r2SCAN meta-GGA predicts that a neutral vacancy on the Nb sublattice (V$_{Nb}$) in Rb$_3$NbSeTe$_3$ (R3m) (32-atom cell, μ$_i$ = μ$_i$(pure element)) has a defect formation energy of 3.37 eV.
HSE06 hybrid DFT predicts that neutral antisite Al on the Yb sublattice (Al$_{Yb}$) (20-fold site) in YbCuAl$_2$ (C2/m) (36 atoms per supercell) has a density of states within about 0.4 eV of the Fermi level of 0.343 states/eV per atom.
GGA-PBEsol predicts that a film with its surfaces parallel to the (101) planes of CuGa$_2$Te$_4$ (~10 Å thick, indexed on the ordered crystal's axes, outermost Te replaced by S) has a density of states within about 0.2 eV of the Fermi level of 0.589 states/eV per atom.
SCAN+rVV10 gives β-lutetium borate a volume of 11.1 Å³ per atom. Measurements on it find a volume of 11.31 Å³/atom (diffraction).
SCAN+rVV10 predicts that V$_2$NbMoTe$_8$ (Pmm2) has a density of states within about 0.4 eV of the Fermi level of 0.386 states/eV per atom, a spin polarisation near the Fermi level of 10.55 % and a largest spin moment on one atom of 1.361 μB.
r²SCAN+D3(BJ) predicts that a C atom occupying an O lattice site (C$_{O}$) (4-fold site) in high-pressure clinoenstatite (magnesium metasilicate) (8.33% C substitution) has a net spin moment of the cell of 2 μB and a largest spin moment on one atom of 0.822 μB.
HSE06+D3(BJ) predicts that a P atom occupying a Sb lattice site (P$_{Sb}$) (3-fold site) in Sb$_2$AsSe$_2$ (C2/m) (on 1 of 12 sublattice sites) has a calculated widest gap near the Fermi level of 0.403 eV and a calculated gap between filled and empty levels of 0.403 eV.
PET-MAD-S 1.6 (machine-learned potential) gives a neutral vacancy on the Ti sublattice (V$_{Ti}$) (site 2 of 2) in Ti$_6$C$_5$O (C2/m) (36-atom cell, μ$_i$ = μ$_i$(pure element)) a defect formation energy of 6.84 eV.
r2SCAN meta-GGA predicts that Ba substituting for Sr in SrHg3 (P63/mmc) (25% Ba) has a density of states within about 0.4 eV of the Fermi level of 0.512 states/eV per atom.
HISS predicts that Y$_8$SbTe$_4$Se$_3$ (R$\bar{3}$m) has a density of states within about 0.4 eV of the Fermi level of 0.353 states/eV per atom.
TASK gives a Hg atom occupying a Sb lattice site (Hg$_{Sb}$) (3-fold site) in orthorhombic antimony(III) sulfide (on 1 of 16 sublattice sites) (remark: doubtful: the moment doesn't fit the electron count, so bands are partly filled on this k-mesh) a net spin moment of the cell of 0.827 μB and a largest spin moment on one atom of 0.097 μB.
r²SCAN+rVV10 gives a neutral Ni vacancy (7-fold site) in SrNi3Si2 (P63/mmc) (36-atom cell, from the pure elements) a defect formation energy of 1.41 eV.
HSE06 hybrid DFT predicts that the In$_2$MnZr$_2$S$_6$(010) surface (C2/m) (10.9 Å thick) (remark: not the ground state) has an ionization potential of 5.64 eV.
GGA-PBEsol gives Ta$_3$W$_2$Ru (P4/mmm) a density of states within about 0.2 eV of the Fermi level of 0.545 states/eV per atom.
r2SCAN meta-GGA gives a Pd atom occupying an Au lattice site (Pd$_{Au}$) in AuCu (Pmma) (on 1 of 16 sublattice sites) a substitution energy of -0.28 eV.
LDA (VWN) predicts that a Co atom occupying a Ti lattice site (Co$_{Ti}$) in L12 TiPt$_3$ (on 1 of 8 sublattice sites) has a spin polarisation near the Fermi level of -26.59 %, a net spin moment of the cell of 2.924 μB and a largest spin moment on one atom of 2.071 μB.
GGA-PBEsol gives an In atom occupying an Ag lattice site (In$_{Ag}$) in AgCu$_7$ (Cmmm) (on 1 of 4 sublattice sites) a density of states within about 0.4 eV of the Fermi level of 0.301 states/eV per atom.
r2SCAN meta-GGA gives Ca$_2$Cu$_3$Ga (P6$_3$/mmc) a density of states within about 0.4 eV of the Fermi level of 0.425 states/eV per atom.
r2SCAN meta-GGA predicts that ordered In$_{0.5}$Al$_{0.5}$P$_{0.5}$As$_{0.5}$ (P222$_1$) has a volume of 24.2 Å³ per atom.
r²SCAN+rVV10 predicts that a P atom occupying a Ge lattice site (P$_{Ge}$) in La$_6$SiGe$_2$Se$_3$ (P$\bar{1}$) (on 1 of 6 sublattice sites) has a substitution energy of -2.09 eV.
DFT-LDA predicts that Ni$_2$AuSn$_4$ (R$\bar{3}$m) has a density of states within about 0.4 eV of the Fermi level of 0.390 states/eV per atom.
r2SCAN meta-GGA predicts that a Ge atom occupying a Ga lattice site (Ge$_{Ga}$) (site 3 of 3) in ScRh$_6$Ga$_5$ (C2/m) (on 1 of 15 sublattice sites) has a substitution energy of 1.00 eV.
GGA-PBEsol predicts that a film with its surfaces parallel to the (110) planes of Co$_2$ZnSi (~11 Å thick, indexed on the ordered crystal's axes, outermost Co replaced by Ir) has a density of states within about 0.2 eV of the Fermi level of 0.545 states/eV per atom.
HSE06 hybrid DFT gives a neutral vacancy on the Sb sublattice (V$_{Sb}$) in Ba$_3$Sr$_2$Sb$_3$ (P6$_3$/mcm) (32 atoms per supercell) a density of states within about 0.4 eV of the Fermi level of 0.404 states/eV per atom.
r2SCAN meta-GGA gives LiTl$_2$TiCl$_6$ (P$\bar{3}$m1) a largest spin moment on one atom of 0.852 μB.
SevenNet-0+D3(BJ) (machine-learned potential) gives Y$_2$Ge$_2$O$_7$ (yttrium pyrogermanate) (P4$_3$2$_1$2) a bulk modulus of 136 GPa.
mBEEF gives the Au$_3$Ag(100) surface (I4/mmm) (8.1 Å thick) (remark: doubtful) a density of states within about 0.2 eV of the Fermi level of 0.329 states/eV per atom.
MS1 gives a film with its surfaces parallel to the (11$\bar{2}$0) planes of K$_2$CuCoH$_6$ (~11 Å thick, indexed on the ordered crystal's axes, outermost H replaced by Br) a calculated smallest direct gap of 0.941 eV.
r²SCAN+SOC gives the Pt$_2$CuIn$_4$(11$\bar{2}$0) surface (R$\bar{3}$m) (8.6 Å thick) (remark: doubtful: it includes the strain energy of another functional's geometry) a surface energy of 0.95 J/m².
GGA-PBEsol predicts that the Co$_2$Ni(110) surface (I4/mmm) (8.6 Å thick) has a net moment of 1.40 μB per atom.
optB88-vdW gives a neutral vacancy on the Te sublattice (V$_{Te}$) (site 3 of 5) in HfPd$_4$Te$_5$Se$_5$ (P3m1) (45 atoms per supercell) a density of states within about 0.4 eV of the Fermi level of 0.436 states/eV per atom.
GGA-PBEsol gives the (010) surface of TiAl5 (C2/m) (4.3 Å film) a surface energy of 1.07 J/m².